Computed values

| Formula | Space group | Theory | Atomic volume [Å^3/atom] | experimental value |
|---|---|---|---|---|
| 3C-SiC | F4̄3m, cubic | Tersoff (force field) | 9.8 | volume = 10.35 Å³/atom (diffraction) |
| InGa6AlN8 | Pm | r²SCAN | 11.7 | - |